{"compound": "ordered Hf0.5Zr0.5Cu", "space_group": "P4mm, tetragonal", "method": "r2SCAN+SOC", "volume [Å³ per atom]": 17.0}
{"compound": "ordered MnS0.25Te0.75", "space_group": "R3m, rhombohedral", "method": "PBEsol", "remark": "not the ground state", "formation energy [eV per atom]": 0.06}
{"compound": "Ga2SbN2As", "space_group": "P3m1, trigonal", "method": "r2SCAN+D3(BJ)", "calculated band gap [eV]": 0.00}
{"compound": "CdZrN2", "space_group": "R-3m", "method": "PBEsol", "remark": "doubtful", "hole mass (harmonic mean over directions) [m_e]": 0.602}
{"compound": "GaAl2N3", "space_group": "P63mc, hexagonal", "system": "+1% biaxial strain parallel to (0001)", "method": "SCAN+rVV10", "calculated band gap [eV]": 3.64, "experiment": "GaAl2N3 (alloy, P63mc): band gap = 4.87 eV (film, optical transmittance and reflectance)"}
{"compound": "ordered ScTe0.5S0.5", "space_group": "R3m, rhombohedral", "method": "PET-OMat-S (machine-learned potential)", "formation energy [eV per atom]": -1.53}
{"compound": "Au2SbTe", "space_group": "Amm2, orthorhombic", "method": "PBEsol", "bulk modulus [GPa]": 49}
{"compound": "Na2InBiIBr5", "space_group": "P1, triclinic", "method": "PET-OMat-S (machine-learned potential)", "volume [Å³ per atom]": 36.9}
{"compound": "CsYCdI6", "space_group": "P312, trigonal", "method": "r²SCAN", "density [g/cm³]": 3.972, "mean distance to the nearest neighbour [Å]": 3.113, "lattice constant a [Å]": 7.762, "lattice constant c [Å]": 8.778, "mean distance from the I site to its 2 nearest neighbours [Å]": 3.027}
{"compound": "beta-V2O5", "space_group": "P21/m, monoclinic", "method": "rVV10", "remark": "without LO-TO splitting", "highest zone-center phonon frequency [cm⁻¹]": 1045, "experiment": "highest zone-centre phonon = 1017 cm⁻¹ (powder, Raman spectroscopy)"}
{"compound": "ThO2", "space_group": "Fm-3m", "system": "-2.25% uniaxial strain along [111], other dimensions held", "method": "HSE06", "calculated smallest direct gap [eV]": 6.271, "experiment": "unstrained ThO2 (Fm-3m): band gap = 5.75 eV"}
{"compound": "SrLaPSe", "space_group": "R3m, rhombohedral", "system": "-0.8% biaxial strain parallel to (0001)", "method": "PBEsol", "energy relative to the unstrained cell [meV/atom]": 1.189, "mean in-plane stress, positive in tension [GPa]": -0.845}
{"compound": "Hf3TaPt8", "space_group": "Immm", "method": "MACE-MPA-0 (machine-learned potential)", "bulk modulus [GPa]": 188}
{"compound": "NaTlAu2Te2", "space_group": "P-3m1", "method": "HSE06", "calculated band gap [eV]": 0.00}
{"compound": "Ta2W2Mo", "space_group": "I4mm, tetragonal", "system": "+2% uniaxial deformation along [100]", "method": "r²SCAN", "lowest optical phonon at the zone centre (negative if imaginary) [cm⁻¹]": 93.12}
{"compound": "Ba2TiSnSe6", "space_group": "Fm-3m, cubic", "method": "TPSS", "remark": "doubtful", "density of states within about 0.2 eV of the Fermi level [states/eV per atom]": 0.414}
{"compound": "CsZnSb", "space_group": "P-6m2", "method": "HSE06", "remark": "without LO-TO splitting", "highest zone-center phonon frequency [cm⁻¹]": 197}
{"compound": "chalcopyrite AgInTe2", "system": "at a pressure of 1 GPa", "method": "HISS", "calculated smallest direct gap [eV]": 1.440, "experiment": "AgInTe2 (I-42d) at ambient pressure: smallest direct gap = 1.12 eV (300 K, absorption)"}
{"compound": "Cu2SiS2Te", "space_group": "Imm2, orthorhombic", "system": "at a pressure of 4 GPa", "method": "r²SCAN", "lowest optical phonon at the zone centre (negative if imaginary) [cm⁻¹]": 68.12}
{"compound": "BaPbSe3", "space_group": "C2/m", "method": "HSE06", "formation energy [eV per atom]": -1.00}
{"compound": "Cd4SnSiO8", "space_group": "P2/m, monoclinic", "method": "PBEsol", "formation energy [eV per atom]": -1.54}
{"compound": "Ba2NiSeO6", "space_group": "Fm-3m", "method": "HSE06", "remark": "not the ground state", "bulk modulus [GPa]": 136}
{"compound": "NbV3Ni8", "space_group": "Immm, orthorhombic", "method": "r²SCAN", "volume [Å³ per atom]": 11.7}
{"compound": "GaAlB2N4", "space_group": "Amm2, orthorhombic", "system": "-1.5% biaxial strain parallel to (001)", "method": "LDA", "calculated smallest direct gap [eV]": 3.283}
{"compound": "Cr2S3Se", "space_group": "P3m1", "method": "rVV10", "volume [Å³ per atom]": 17.5}
{"compound": "Ge3SnO8", "space_group": "Pmmm", "method": "r²SCAN", "remark": "without LO-TO splitting", "highest zone-center phonon frequency [cm⁻¹]": 872}
{"compound": "Ag2ScBO4", "space_group": "I-4, tetragonal", "method": "r²SCAN", "mean electron effective mass [electron masses]": 0.48}
{"compound": "Sr2LaFeO6", "space_group": "Fm-3m", "system": "on the lattice of Ba2LaFeO6", "method": "PBEsol", "largest spin moment on one atom [μB]": 2.364}
{"compound": "PtN2O2", "space_group": "R-3m", "system": "at 2 GPa", "method": "LDA", "calculated smallest direct gap [eV]": 2.256}
{"compound": "RuWP2", "space_group": "P63/mmc, hexagonal", "method": "r²SCAN", "volume [Å³ per atom]": 14.3}
{"compound": "SrCaIr4Ge4", "space_group": "Cmmm, orthorhombic", "method": "PBEsol", "volume [Å³ per atom]": 18.1}
{"compound": "Ca2ZnNi2", "space_group": "Immm, orthorhombic", "method": "PET-OMat-S (machine-learned potential)", "bulk modulus [GPa]": 61}